Simulation summary

HISS run on Ga5Al3C2O8 in P1 finished: calculated energy band gap = 5.3 eV
DD-r²SCANH run on Na2TlPS4 in I-42m finished: calculated energy band gap = 4.4 eV
r²SCAN+D3(BJ) run on CsSiS3 in P-1 finished: calculated energy band gap = 2.7 eV
r2SCAN meta-GGA run on Cu3Au-type Pt3Zr, (001)-plane biaxial strain: -0.75% finished: calculated energy band gap = 0.0 eV
DFT (PBEsol) run on ZrAlC in P4/nmm finished: calculated energy band gap = 0.0 eV
HSE06 hybrid DFT run on scandium orthoniobate in C2/m finished: calculated energy band gap = 4.8 eV; vs experimental value: ScNbO4 (monoclinic wolframite-type, P2/c): band gap 4.8 eV (powder, UV-vis diffuse reflectance)
GW (G₀W₀@r²SCAN) run on PtTl2Br5Cl in I4mm finished: calculated energy band gap = 2.9 eV
DFT-LDA run on Sr2AsCl in R-3m finished: calculated energy band gap = 1.0 eV
HSE06 hybrid DFT run on Tl2H2IBr3 in Fmm2 finished: calculated energy band gap = 2.8 eV
HSE06 hybrid DFT run on HfZr2TiO8 in P-42m, +1% biaxial strain in the (100) plane, other dimensions held finished: calculated energy band gap = 5.1 eV
HSE06 hybrid DFT run on TiHfN in P4/nmm finished: calculated energy band gap = 0.0 eV
HSE06+D3(BJ) run on GaAlTeS in P3m1, -0.8% biaxial strain in the (0001) plane finished: calculated energy band gap = 1.5 eV
HISS run on Al3As2Sb in P6_3mc finished: calculated energy band gap = 1.7 eV
HSE06 hybrid DFT run on Al2Ga2N3As in Cmm2 finished: calculated energy band gap = 0.3 eV
DFT-LDA run on CrB-type YGe in Cmcm, +2.4% shear strain between [010] and [100] finished: calculated energy band gap = 0.0 eV; vs experimental value: unstrained YGe (Cmcm): band gap 0 eV (metallic, no gap)
HISS run on Ga2In3N4As in R3m, ε_[0001] = +2.25%, uniaxial finished: calculated energy band gap = 0.0 eV
HSE06 hybrid DFT run on AlIrFeTa in F-43m finished: calculated energy band gap = 0.0 eV
r2SCAN meta-GGA run on PbHgCu2SSe3 in Cm, using the Cu2HgGeSSe3 cell parameters finished: calculated energy band gap = 0.0 eV
HSE06+D3(BJ) run on Al4TeSeS2 in R3m, 4 GPa finished: calculated energy band gap = 0.6 eV
DD-PBE0 run on MgK2H3F in Immm, 1.5 GPa finished: calculated energy band gap = 6.4 eV
WC run on Ga2Ru in Fddd, 6 GPa finished: calculated energy band gap = 0.2 eV; vs experimental value: Ga2Ru (Fddd) at ambient pressure: band gap 0.36 eV (polycrystal, 95% dense, Arrhenius fit of resistivity above 500 K)
PBE0 run on Al3BAs4 in R3m finished: calculated energy band gap = 1.9 eV
r2SCAN meta-GGA run on Al3PAsSb in Cm, 0.5 GPa finished: calculated energy band gap = 1.1 eV
HSE06 hybrid DFT run on Sc3RbK2Te6 in Cm finished: calculated energy band gap = 1.7 eV
HSEsol+SOC run on Al3NiPtZnZr3 in P-6 finished: calculated energy band gap = 0.0 eV
mBJ run on ScCuS2 in R3m finished: calculated energy band gap = 1.1 eV; vs experimental value: ScCuS2 (P3m1): band gap 2.05 eV (powder, diffuse reflection spectroscopy)
HSE06 hybrid DFT run on Ti2In2O7 in C2/m, -3% biaxial strain in (001), no Poisson relaxation finished: calculated energy band gap = 5.1 eV
r²SCAN+D3(BJ) run on digallium trisulfide in Cmc2_1 finished: calculated energy band gap = 2.1 eV; vs experimental value: Ga2S3 (α): optical gap 3.42 eV (77 K)
BEEF-vdW run on Zn3AgMg2 in R-3m finished: calculated energy band gap = 0.0 eV
PBEsol+DMFT run on VWGe2Si2 in C2/m finished: calculated energy band gap = 0.0 eV
DFT-LDA run on 2H-tungsten(IV) sulfide in P6_3/mmc finished: calculated energy band gap = 0.8 eV; vs experimental value: band gap 1.35 eV (indirect)
HSE06 hybrid DFT run on Al2GaYN4 in Cm finished: calculated energy band gap = 3.4 eV